Simulation summary

According to PBE, Al2Cu (space group #164) (+2% biaxial strain parallel to (0001)) has an electronic DOS in a window of about ±0.2 eV centered on the Fermi energy of 0.238 states/eV per atom.

At the LDA level, GaAl (space group C2/m) (+3% biaxial strain in the (001) plane, other dimensions held) shows an avg. Fermi velocity v_F of 12.78 10⁵ m/s.

According to PBEsol, InGa2ScN4 (space group P3m1) has a calculated direct band gap of 1.121 eV.

According to HSE06@PBE, ordered Mg0.5Zn0.5O (space group #166) (-3% biaxial strain parallel to (0001)) has a calculated direct band gap of 5.053 eV. Measurements on Mg0.5Zn0.5O (alloy, P63mc) find a band gap of 4.5 eV (film).